(110) Ni1 Pt1 Zn2 surface in Pmmm, #47, 10.7 Å thick film / optB88-vdW / workfunction 5.1 eV
(11-20) Pb3 S1 Se1 Te1 surface in P3m1, #156, 6.4 Å thick film / LDA / mean nearest-neighbour distance 2.741 angstrom / film thickness t from the outermost nuclear positions 4.530 angstrom / shortest interatomic distance 2.515 angstrom
RhCd2 in P4/mmm, Pd substituting for Rh, under -0.8% of biaxial strain in the (001) plane, 25% Pd / PBEsol / density of electronic states g(E) within roughly 0.4 eV on either side of the Fermi level 0.313 states/eV per atom
B1 Ga1 P2 in R3m, #160, neutral P vacancy (V_P) (next to 3 B and 1 Ga), +1% equibiaxial strain in (0001) ∥ cubic {111}, supercell size: 28 atoms, pure elemental reservoirs / PBE / formation energy E_f 3.2 eV
Ru2CoNiAl4 in R-3m, neutral Al vacancy (8-fold site), 32-atom cell, from the pure elements / PBEsol / formation energy E_f 3.7 eV
CdI2-type HfSe₂ / PBE / theoretical largest energy gap near the Fermi level 0.344 eV / theoretical HOMO-LUMO energy gap ΔE_HL 0.344 eV [experiment: band gap 1.1 eV]
Br1 Cl5 Rb2 Sn1 in I4mm, #107 / PBE / volume 33 Å³ per atom
Hg2 Te3 Zn1 in Cm, #8 / LDA / length of lattice vector a 7.706 angstrom / lattice constant b 13.35 angstrom / cell length c 4.423 angstrom
(11-20) ferroelectric LiNbO₃ surface, 10.3 Å thick film / AM05 / electron affinity (EA) 3.7 eV [experiment: LiNbO3 (R3c): electron affinity 1.5 eV]
Al1 Ni1 Y1 in P31m, #157, Cu-for-Ni substitution (Cu_Ni) (9-fold site), substitution level 1/9 / r2SCAN / ΔE_sub 0.3 eV
SnWS2TeSe in P3m1 / rVV10 / length of lattice vector a 3.579 angstrom / cell length c 12.77 angstrom
(001) Li surface in Fm-3m, #225, 12.9 Å thick film / PBE / specific surface energy 0.5 J/m²
inverse spinel MgGa₂O₄ in Imma, #74, neutral H interstitial (Hᵢ), 28-site supercell, all Δμ = 0 relative to the elemental phases / PBE (remark: doubtful: it includes the strain energy of another functional's geometry) / formation energy E_f 2.5 eV
Ge1 Mo1 Si7 W3 in Pmm2, #25 / r2SCAN / length of lattice vector a 3.225 angstrom / lattice constant b 6.455 angstrom / cell length c 7.852 angstrom
Ge1 Si2 Sn1 in P-4m2, #115, neutral Si on the Ge site (Si_Ge), 32-atom simulation cell / B3LYP / theoretical largest energy gap near the Fermi level 1.084 eV / theoretical HOMO-LUMO energy gap ΔE_HL 1.084 eV
ZrO2 in P42/nmc, (101) surface, 11.8 Å film / PBEsol / electron affinity (EA) 3.2 eV [experiment: ZrO2 (phase not stated): electron affinity 2.4 eV]
Al1 B3 Cr1 in Cm, #8, Ge-for-B substitution (Ge_B) (site 2 of 3), substitution level 1/18 / r2SCAN (remark: doubtful: it includes the strain energy of another functional's geometry) / ΔE_sub 1.8 eV
(11-20) Bi1 O3 Ru1 surface in R3c, #161, 11.6 Å thick film / PBE / specific surface energy 0.8 J/m²
Fe1 Pd1 Si2 Zr1 in I-4m2, #119, W-for-Zr substitution (W_Zr), substitution level 1/5 / PBE / density of electronic states g(E) within roughly 0.4 eV on either side of the Fermi level 0.623 states/eV per atom
CoPdNi in P3m1 / revPBE / density of electronic states g(E) within roughly 0.2 eV on either side of the Fermi level 1.172 states/eV per atom / Fermi-surface average of v_F 3.075 10⁵ m/s / spin polarization ratio near the Fermi energy -72.83 % / largest single-site spin moment (m_max) 1.816 Bohr magnetons
Co1 Fe2 in Fmmm, #69 / PBE / Fermi-surface average of v_F 3.895 10⁵ m/s / spin polarization ratio near the Fermi energy -40.78 % / largest single-site spin moment (m_max) 2.522 Bohr magnetons
As2 In6 P3 Sb1 in Cm, #8 / PBE (remark: doubtful: the cell and its end members may not have kept one structure) / mixing energy relative to In₃AsSb₂ and In₃AsP₂ in the Cmc21 structure 30.39 meV atom⁻¹
(100) Ge1 O4 Sn1 surface in Cmmm, #65, 6.5 Å thick film / PBEsol / mean nearest-neighbour distance 1.893 angstrom / film thickness t from the outermost nuclear positions 6.314 angstrom / shortest interatomic distance 1.779 angstrom
Al2 Ga3 Sb5 in Imm2, #44 / r2SCAN / theoretical electronic band gap 0.7 eV [experiment: Al0.4Ga0.6Sb (alloy, F-43m): band gap 1.16 eV (300 K, cast ingot, p-type 8.6e17 to 2.8e18 cm-3, optical)]
Pb2SSe in R-3m, (11-20) surface, 8.5 Å film / LAK / ionization potential 4.8 eV
(001) Co surface in Fm-3m, #225, 5.2 Å thick film / PW91 / density of electronic states g(E) within roughly 0.2 eV on either side of the Fermi level 1.452 states/eV per atom / spin polarization ratio near the Fermi energy -79.06 % / largest single-site spin moment (m_max) 1.852 Bohr magnetons
Br1 Cl3 Cr4 O4, ultrathin sheet / PBEsol / largest single-site spin moment (m_max) 2.378 Bohr magnetons / alloy formation energy referenced to the corresponding CrOBr and CrOCl sheets -0.539 meV atom⁻¹
Bi2 In1 Sb1 Te6 in Cm, #8, ultrathin sheet, layer count 1 / PBE+D3(BJ) (remark: doubtful) / ionization potential 5.0 eV
Ag3 Cu5 in I4/mmm, #139 / EAM (force field) / Hill shear modulus 48.69 GPa / polycrystalline Young's modulus (Hill) 131.2 GPa / maximum zone-centre vibrational frequency of the computational cell 266.4 cm-1 / VRH Poisson's ratio 0.347 / longitudinal wave velocity of the polycrystalline aggregate 4.676 km s⁻¹ / transverse acoustic velocity v_T in polycrystalline form 2.264 km s⁻¹
(110) zinc-blende BP surface, 9.6 Å thick film / HSE06@PBE / theoretical direct gap E_g,dir 2.387 eV [experiment: BP (F-43m): smallest direct gap 4.25 eV (film, photo- and electroreflectance)]
ScAlB2N4 in Pm / r2SCAN (remark: doubtful: it includes the strain energy of another functional's geometry) / formation energy per atom -1.1 eV per atom
Mo1 S2 Te2 W1 in P3m1, #156, As-for-Te substitution (As_Te) (site 1 of 4), substitution level 1/12 / SevenNet-0+D3(BJ) (machine-learned potential) / ΔE_sub 0.0 eV